First-principles data

| crystal | space group | case | measured | theory | remark | result |
|---|---|---|---|---|---|---|
| Cu2MnPtS4 | Fmm2, #42 | - | - | DFT-PBEsol | - | lattice constant a 7.316 Å; lattice constant b 7.529 Å; lattice constant c 10.06 Å; density 6.056 g/cm³; mean distance to the nearest neighbour 2.192 Å; mean distance from Pt to its 4 nearest neighbours 2.328 Å |
| B1 PbSe (001) surface | - | film thickness 12.4 Å | - | DFT-PBE | - | surface energy 0.2 J/m2 |
| MgMnSeTe | Pm, #6 | Ga_{Mn} defect, site fraction 1/8 | - | DFT-PBEsol | doubtful: the moment doesn't fit the electron count, so bands are partly filled on this k-mesh | net spin moment of the cell 5.168 μB; largest spin moment on one atom 4.162 μB |
| 1T-PtSe2 | P-3m1 | sheet, 3 layers | - | DFT-PBE | - | work function 4.6 eV |
| YLuSi2O7 | C2 | - | - | mBJ | - | hole mass (harmonic mean over directions) 3.760 m_e |
| rock-salt MgS | Fm-3m | (001) surface, 7.8 Å film | - | DFT (r2SCAN) | - | ionization energy 5.8 eV |
| molybdenite (MoS2) | P63/mmc, #194 | Ta_{Mo} defect, site fraction 1/8 | - | optB88-vdW | doubtful: it includes the strain energy of another functional's geometry | substitution energy -0.5 eV |
| CaAu2Cd | - | (110)-oriented film, ca. 7 Å thick, outermost calcium exchanged for magnesium | - | DFT-PBEsol | - | mean distance to the nearest neighbour 2.850 Å; height between the outermost atoms 4.699 Å; distance from a replaced site to the nearest atom of the rest of the film 2.801 Å |
| TaNbAl6 | C2/m | neutral Al vacancy (next to 8 Al, 3 Nb and 1 Ta), 24-atom cell | - | DFT-PBEsol | - | density of states within about 0.4 eV of the Fermi level 0.387 states/eV per atom |
| ordered PtGe0.5Si0.5 | P21/m, #11 | - | - | DFT (LDA) | doubtful: it includes the strain energy of another functional's geometry | formation energy -0.6 eV/atom |
| HfSSe | P3m1, #156 | freestanding sheet, 3-layer slab | - | HSE06@PBE | - | electron affinity 4.7 eV |
| Ba3P | P-31m | K substituting for Ba, 1 in 18 | - | DFT (r2SCAN) | - | lattice constant a 8.212 Å; lattice constant c 8.118 Å; mean distance from the doped site to its 2 nearest neighbours 3.360 Å; change in volume per atom 0.318 % |
| Bi2Te2Se | R3m, #160 | freestanding sheet, 2-layer slab | - | PBE+D3(BJ) | - | mean distance to the nearest neighbour 3.022 Å; height between the outermost atoms 17.34 Å; mean spacing of the layers 9.918 Å |
| Ga2NAs | Pmn21, #31 | - | - | DFT (r2SCAN) | - | volume 16 Å³/atom |
| SrAuSi3 | I4mm, #107 | V_{Si}× defect (4-fold site), biaxially strained by +0.75% in the (001) plane (ordered-cell indices), supercell of 25 atoms | - | DFT-PBEsol | - | density of states within about 0.4 eV of the Fermi level 0.318 states/eV per atom |
| 2H delafossite CuInO2 (11-20) surface | - | film thickness 8.4 Å | - | HSEsol | - | calculated smallest direct gap 1.436 eV |
| SnPbSi2Ge4 | I-4, #82 | - | - | DFT-PBE | - | lattice constant a 5.961 Å; lattice constant c 11.79 Å |
| Zr2SiGeO8 | I-4 | - | - | rigid-ion Morse (force field) | - | volume 10 Å³/atom |
| ordered In0.5Ga0.5As | P3m1, #156 | - | In0.5Ga0.5As (alloy, F-43m): band gap = 0.75 eV | hybrid DFT (HSE06) | - | calculated smallest direct gap 0.471 eV |
| Ba2Mg (101) surface | I4/mcm, #140 | film thickness 14.0 Å | - | MACE-MPA-0 (machine-learned potential) | - | surface energy 0.3 J/m2 |
| TiSSe | - | neutral Se vacancy in a sheet, 36-atom cell | - | DFT (r2SCAN) | doubtful | work function 5.4 eV |
| CoCu | P-6m2 | (11-20) surface, 8.6 Å film | - | DFT-PBEsol | - | surface energy 2.3 J/m2 |
| TiNbCN | R3m, #160 | - | - | DFT-PBEsol | - | density of states within about 0.4 eV of the Fermi level 0.342 states/eV per atom |
| LiCl | Immm, #71 | Cd_{Li} defect, +1.5% biaxial strain in the (110) plane, 1/27 doping | - | DFT (LDA) | - | net spin moment of the cell 0.966 μB; largest spin moment on one atom 0.329 μB |
| La2LiAg3 | R-3m, #166 | - | - | PET-OMAD-S (machine-learned potential) | - | shear modulus (Hill average) 33.45 GPa; Young's modulus (Hill average) 83.13 GPa; highest zone-centre vibration of the computed cell 318.8 cm⁻¹; Poisson's ratio (Hill average) 0.242; longitudinal speed of sound in a polycrystal 3.589 km/s; transverse speed of sound in a polycrystal 2.092 km/s |
| NaMnP | P4/nmm, #129 | Mn_{Na}× defect, 24-atom cell, μ_i = μ_i(pure element) | - | DFT-PBEsol | - | formation energy 0.6 eV |
| monoclinic ZrO2 | P21/c | neutral O vacancy (3-fold site), 24-atom cell | undoped ZrO2 (P21/c): band gap = 5.5 eV | DFT-PBE | - | calculated widest gap near the Fermi level 2.855 eV; calculated gap between filled and empty levels 0.646 eV |
| Cs2NaAsO4 | P21/m, #11 | - | - | HSE06@PBE | - | calculated widest gap near the Fermi level 5.619 eV; calculated gap between filled and empty levels 5.619 eV |
| Al2In2PAs2Sb | Pmm2 | - | - | PBE+D3(BJ) | - | highest zone-centre vibration of the computed cell 377.5 cm⁻¹ |
| WAs2 (100) surface | C2/m, #12 | film thickness 11.9 Å | - | DFT-PBE | - | calculated band gap 0.0 eV |
| ordered AlSe0.75S0.25 | P3m1, #156 | V_{Se}× defect (site 3 of 3), 32-atom cell, μ_i = μ_i(pure element) | - | DFT (LDA) | doubtful: it includes the strain energy of another functional's geometry | formation energy 3.3 eV |
| rock-salt HfN | - | N_{i}× defect, 32-atom supercell | - | DFT-PBEsol | - | density of states within about 0.4 eV of the Fermi level 0.281 states/eV per atom |